Formula; Space group; Functional; Result; measured
CrNb2Te6; C2/m; r²SCAN+rVV10; E_f -0.46 eV/atom; -
tetragonal FeCuSb; P4/nmm, tetragonal; r²SCAN; magnetization M 0.87 μ_B/atom; saturation moment per atom 0.5667 μB (polycrystal, 2 K, SQUID magnetometry)
monoclinic Ba2SrTc2N6; C2/m, monoclinic; r²SCAN; E_f -0.73 eV/atom; -
rhombohedral ZnAlAsSe; R3m, rhombohedral; r²SCAN; "⟨q_Bader⟩(Zn) 0.76 e; ⟨q_Bader⟩(Al) 2.12 e; ⟨q_Bader⟩(As) -1.80 e; ⟨q_Bader⟩(Se) -1.08 e"; -
Fe15GaAl4; P4/mmm; r²SCAN; "resistivity–mean free path product along the worst axis 22.0 ×10⁻¹⁶ Ω m²; degree of spin polarization of the current 24 %"; -
CaIrO3-type iron(III) oxide; -; HSE; highest Fe on-site moment magnitude within atom-centered spheres 3.98 μB; Fe2O3 (R-3c): ordered moment 4.22 μB (powder, for Fe, neutron diffraction)
cubic Mn2FeSi; F-43m, cubic; r²SCAN + spin-orbit coupling; orbital moment μL of Fe for spins parallel to the a axis 0.009 μB; -
rhombohedral Sr4HfO6; R-3c, rhombohedral; r²SCAN + spin-orbit coupling; "hole-band spin splitting 0.00 meV; valence-band spin-splitting coefficient α 0.00 eV Å; CB spin splitting 0.00 meV; conduction-band spin-splitting coefficient α 0.00 eV Å"; -
orthorhombic W2NiIr; Pmm2, orthorhombic; r²SCAN; "real part of the dielectric constant at a wavelength of 633 nm 4.7; absorptive part ε2 of the complex permittivity for 633 nm light 23"; -
tetragonal Sc2NiAu; P4/mmm, tetragonal; r²SCAN; DOS at EF with SOC 0.65 per eV per atom; -
orthorhombic TaV2Rh; Ama2, orthorhombic; r²SCAN; "interband ε2 at 3 eV 15; interband ε2 at 5 eV 12"; -
monoclinic Hf2Mn2Si2C; C2/m, monoclinic; r²SCAN; absolute local spin moment on Mn including SOC 1.61 μB; -